Calculated properties

We ran PET-OMAD-S (machine-learned potential) on a sheet of Sb4Se5S and found that its formation enthalpy is -0.22 eV atom⁻¹.
We ran PBEsol on brookite titanium dioxide and found that its lattice constant a is 5.129 Å, its unit cell dimension b is 9.185 Å, its c is 5.448 Å, its crystallographic density Dx is 4.133 g/cc, its mean nearest-neighbour distance is 1.882 Å and its shortest interatomic distance is 1.864 Å. In the lab, TiO2 (Pbca) shows a = 5.138 Å (single crystal, 298 K, single-crystal X-ray diffraction, on the paper's own axes) and a density of 4.14 g/cm³ (brookite, specific gravity of mineral).
We ran PBE on Sc2InGaO6 (R3) and found that its enthalpy of mixing ΔH_mix from the R32 end members ScInO3 and ScGaO3 is -1.132 meV/atom.
When Mo replacing W (next to 6 Se) in tungsten sulfoselenide (P-6m2) (1/12 substitution) is calculated with PBE+D3(BJ), the energy of substitution is -0.38 eV.